Computed values

Formula, Symmetry, System, expt., Functional, Remark, Result
Al2AsSb, P-4m2, -, -, GGA-PBE, -, harmonic average of the effective mass of holes over crystal directions 0.175 m0; arithmetic mean of the Voigt and Reuss shear moduli 33.50 GPa; Hill Young's modulus E_H 83.91 GPa; elastic stiffness constant C11 107.4 GPa; elastic stiffness constant C12 21.39 GPa
tetragonal HfPtPbO4, "I4mm, #107", -, -, rVV10, doubtful, harmonic average of the effective mass of holes over crystal directions 0.529 m0
monoclinic AlGaS3, "Cm, #8", -, -, AM05, doubtful, harmonic average of the effective mass of holes over crystal directions 0.874 m0
orthorhombic TiLa2O5, -, +1% equibiaxial strain in (001), -, r²SCAN, -, harmonic average of the effective mass of holes over crystal directions 2.619 m0
cubic rubidium hexabromostannate, -, +1% equibiaxial strain in (110), -, RPBE, doubtful, harmonic average of the effective mass of holes over crystal directions 1.958 m0
tetragonal ordered MgS0.5Se0.5, "P4/mmm, #123", -, -, DFT-LDA, -, harmonic average of the effective mass of holes over crystal directions 0.399 m0
MgCd4ZnS6, P3m1, -2.4% biaxial strain in the (10-10) plane, -, GGA-PBEsol, -, harmonic average of the effective mass of holes over crystal directions 0.454 m0; ΔE vs. the undeformed cell 7.695 meV atom⁻¹; mean in-plane stress (negative in compression) -2.058 GPa
MgZn2Te3, Imm2, "+3% biaxial strain in the (001) plane, other dimensions held", -, r²SCAN, -, harmonic average of the effective mass of holes over crystal directions 0.294 m0; ΔE vs. the undeformed cell 15.64 meV atom⁻¹; mean in-plane stress (negative in compression) 2.585 GPa
CdZnS2, Ima2, -, -, GGA-PBE, -, harmonic average of the effective mass of holes over crystal directions 0.356 m0
monoclinic nickel thiophosphate, "C2/m, #12", -1% equibiaxial strain in (001), "unstrained NiPS3 (monoclinic layered honeycomb, C2/m): ordered moment = 1.05 μB (for Ni, quoted from earlier experiment)", r²SCAN, -, harmonic average of the effective mass of holes over crystal directions 0.996 m0; largest atomic spin magnetic moment 1.344 μB
ordered W0.5Mo0.5S2, -, "freestanding sheet, biaxial strain ε_∥ = -0.75%", -, GGA-PBEsol, -, harmonic average of the effective mass of holes over crystal directions 0.506 m0; ΔE vs. the undeformed cell 2.064 meV atom⁻¹; mean in-plane 2D stress (positive = tensile) -1.385 N/m
rhombohedral AlInO3, "R32, #155", -, -, GGA-PBEsol, doubtful, harmonic average of the effective mass of holes over crystal directions 1.711 m0